According to PET-OMat-S (machine-learned potential), LiTaN2 in R-3m has an E_f of -0.9 eV/atom. At the DFT (PBEsol) level, Sc3In2N5 in I4/mmm (-2% biaxial strain in the (001) plane) shows an out-of-plane strain normal to (001) of 1.588 %. At the DFT (PBEsol) level, rhombohedral PbGe2C in R3m, rhombohedral shows an E_f of 0.7 eV/atom. According to SevenNet-l3i5+D3(BJ) (machine-learned potential), Ba2ZrTiO6 in Fm-3m has a cell volume per atom of 14 Å3/atom. According to revPBE, ThCr2Si2-type BaPd2As2 in I4/mmm has a DOS within ~0.2 eV of EF of 0.426 states/eV per atom. At the r2SCAN+rVV10 level, GaAl2As3 in Imm2 shows a calculated minimum direct band gap of 2.007 eV. At the PBE+U level, monoclinic Ca6MnFe3O12 in C2, monoclinic shows a cell volume per atom of 12 Å3/atom. At the GLLB-SC level, monoclinic ordered Hf0.5Ti0.5O2 in P21/m, monoclinic (at 3 GPa) shows a calculated Eg of 4.9 eV. In experiments on Hf0.5Ti0.5O2 (orthorhombic, Pbcn), the optical gap is 3.42 eV (film, as deposited, indirect allowed transition, XPS Hf:Ti 0.48:0.52, optical absorption). According to WC, FeCo8Ni in P3m1 has a calculated Eg of 0.0 eV. According to MS2, Rb2CsScF6 in I4/m (remark: doubtful: it includes the strain energy of another functional's geometry) has an E_f of -3.2 eV/atom. According to DFT (PBEsol), rhombohedral Co2NiCu2 in R3m, rhombohedral (-1.5% biaxial strain in the (0001) plane, other dimensions held) has a net spin moment of 0.7 μB per atom. At the DFT (PBEsol) level, tetragonal SrMnBi2 in I-4m2, tetragonal (+0.75% uniaxial strain along [110]) shows a cell volume per atom of 28 Å3/atom. Measurements on unstrained SrMnBi2 (I4/mmm) find a volume of 30.32 Å³/atom (diffraction). According to PET-MAD-S 1.6 (machine-learned potential), trigonal Al2AsBi in P3m1, trigonal has an E_f of -0.2 eV/atom. At the revTPSS level, tetragonal SrCeNiO4 in I4mm, tetragonal (remark: doubtful) shows a DOS within ~0.2 eV of EF of 0.544 states/eV per atom and a spin polarisation in the vicinity of the Fermi level of 63.53 %. At the DFT (PBE) level, monoclinic ordered Ba0.25Sr0.75Pb in Cm, monoclinic (-0.5% biaxial strain in the (001) plane) shows a calculated Eg of 0.0 eV. According to DFT (PBEsol), perovskite lanthanum lutetium oxide (+1.6% biaxial strain in the (010) plane, other dimensions held) has a mh* (harmonic average over directions) of 1.066 m₀, an energy relative to the unstrained structure of 7.647 meV atom⁻¹ and a half-trace of the in-plane stress tensor (compression negative) of 5.562 GPa. At the DFT-LDA level, cubic LiCuAl2 in Fm-3m, cubic shows a DOS within ~0.2 eV of EF of 0.221 states/eV per atom and a Fermi-surface average of vF of 8.899 10⁵ m/s. At the r2SCAN meta-GGA level, orthorhombic Tl3B2Ta2NbO12 in Amm2, orthorhombic (on the lattice of K3B2Ta2NbO12) shows a mh* (harmonic average over directions) of 1.022 m₀. According to DFT (PBE), Ir2CoNiAl4 in P4/mmm has a DOS within ~0.2 eV of EF of 0.386 states/eV per atom, a spin polarisation in the vicinity of the Fermi level of 25.18 % and a maximum local spin moment of 0.560 μB. At the DFT (PBE) level, CuPt-ordered GaP0.5As0.5 in R3m, rhombohedral (+1.5% biaxial strain in the (0001) plane) shows an electron effective mass of 0.05 m₀. At the DFT (PBE) level, tetragonal LaNi2Si2 in I4/mmm, tetragonal (at 3 GPa) shows a cell volume per atom of 16 Å3/atom. According to PET-MAD-S 1.6 (machine-learned potential), trigonal AuAlSe2 in P3m1, trigonal has a cell volume per atom of 25 Å3/atom. According to r2SCAN meta-GGA, rhombohedral scandium oxide in R3m, rhombohedral has a ΔE (vs. Pna21 phase) of 53.28 meV atom⁻¹. At the rev-vdW-DF2 level, W2SeTe3 in P3m1 shows an E_f of -0.2 eV/atom.